Cs$_{5}$SiP$_{3}$ [Pnma, No. 62]
functional: r2SCAN and r2SCAN+rVV10
ε$_{s}$: 11.5

tetragonal LiCaUF8 [I-4]
functional: r2SCAN+U and HSE06
ε$_{s}$: 9.1

matlockite-type SrClF [P4/nmm, No. 129]
functional: r2SCAN
ε$_{s}$: 8.1
experimental value: static permittivity 8.2 (in the basal plane)

MnCr$_{2}$TiO$_{6}$ [R3, No. 146]
functional: r2SCAN+U and HSE06
ε$_{s}$: 15.0

LiLuF4 [I41/a]
functional: r2SCAN
ε$_{s}$: 7.6

orthorhombic CuGeO$_{3}$ [Pmma, No. 51]
functional: PBEsol+U
ε$_{s}$: 7.7

CaInMo$_{2}$O$_{8}$ [I-4, No. 82]
functional: r2SCAN+U and HSE06
ε$_{s}$: 17.4

Ag$_{2}$MgF$_{4}$ [Cmmm, No. 65]
functional: r2SCAN
ε$_{s}$: 6.4

Sr$_{2}$CoPN [P2$_{1}$/m, No. 11]
functional: r2SCAN and HSE06
ε$_{s}$: 17.0

Ba2V(BO3)2 [C2/m]
functional: r2SCAN+U and HSE06
ε$_{s}$: 10.4

ordered Ge$_{0.5}$Si$_{0.5}$O$_{2}$ [I-4, No. 82]
functional: r2SCAN
ε$_{s}$: 4.3

CaAu2GeS4 [I222]
functional: r2SCAN and r2SCAN+rVV10
ε$_{s}$: 13.8

monoclinic Mg$_{2}$B$_{2}$O$_{5}$
functional: r2SCAN
ε$_{s}$: 6.7
experimental value: Mg2B2O5 (P-1): static permittivity 6.6 (polycrystal, 97% dense, dielectric resonator)

Cu$_{2}$MgSn$_{3}$S$_{8}$ [R-3m, No. 166]
functional: r2SCAN
ε$_{s}$: 14.4

Pr$_{2}$NiZrO$_{6}$ [P2$_{1}$/c, No. 14]
functional: r2SCAN+U and HSE06
ε$_{s}$: 20.5

YAgMgF$_{6}$ [P4$_{2}$nm, No. 102]
functional: r2SCAN
ε$_{s}$: 6.7

CsCl-type KCl
functional: r2SCAN and r2SCAN+rVV10
ε$_{s}$: 6.5
experimental value: KCl (NaCl structure, Fm-3m): static permittivity 4.86 (300 K, 500 Hz to 20 MHz)

AsP$_{3}$ [Cm, No. 8]
functional: r2SCAN and r2SCAN+rVV10
ε$_{s}$: 9.3

HoPO$_{4}$ [I4$_{1}$/amd, No. 141]
functional: r2SCAN
ε$_{s}$: 8.4

TaVO4 [Cmmm]
functional: r2SCAN+U and HSE06
ε$_{s}$: 61.5

SnI$_{2}$O$_{6}$F$_{2}$ [P2$_{1}$, No. 4]
functional: r2SCAN and r2SCAN+rVV10
ε$_{s}$: 10.2

NiMn$_{2}$SnO$_{6}$ [P1, No. 1]
functional: r2SCAN+U and HSE06
ε$_{s}$: 12.3

Ba$_{3}$B$_{6}$O$_{11}$F$_{2}$ [P2$_{1}$, No. 4]
functional: r2SCAN
ε$_{s}$: 8.7

NaMg(SO$_{4}$)F·2H$_{2}$O [P2$_{1}$/m, No. 11]
functional: r2SCAN
ε$_{s}$: 5.9